DFT results

We ran r²SCAN+rVV10 on cesium dichloroiodide (space group Pa-3) and found that its formation energy is -1.36 eV/atom. As measured, CsICl2 (R-3m) has a formation enthalpy of -511 kJ/mol (powder, reaction calorimetry with aqueous silver nitrate).
We ran DFT-r2SCAN on VWNi6 (space group P4/mmm) and found that its density is 10.84 g/cm³, its cohesive energy is 5.20 eV/atom and its states at Fermi level is 0.539 per eV per atom.
We ran DFT-PBE on EuLu2ZnAl2 (space group I4/mmm) and found that its largest atomic moment is 6.79 μB, its magnetisation is 0.00 T, its size of the spin polarisation at Fermi level is 0.0 % and its lead of parallel spins over the best other order is -11 meV per magnetic atom.
We ran DFT-PBE on ScMnGe (space group P-62m) and found that its largest atomic moment is 2.31 μB, its magnetisation is 0.51 T, its size of the spin polarisation at Fermi level is 40 % and its lead of parallel spins over the best other order is 6 meV per magnetic atom.
We ran r²SCAN+U on iron(III) oxide (space group C2/m) and found that its gain of a non-collinear order over the lowest collinear one is 0.0 meV per magnetic atom, its gain of a non-collinear order with the crystal held is 0.0 meV per magnetic atom, its gain of a non-coplanar order over the lowest flat or collinear one is 0.0 meV per magnetic atom, its gain of the lowest order found, collinear or not, over the try's own is 0.0 meV per magnetic atom, its net moment per magnetic atom with spins free to turn is 0.00 μB and its magnetisation with spins free to turn is 0.00 T.
When MgFeF6 (space group I4/mmm) is calculated with r²SCAN+U, the magnetic moment is 0.50 μB/atom.
When RbKLiAlF6 (space group F-43m) is calculated with DFT-r2SCAN, the volume is 12.6 Å³/atom.
We ran DFT-r2SCAN on NaCoGeO4 (space group P21/m) and found that its volume is 11.1 Å³/atom.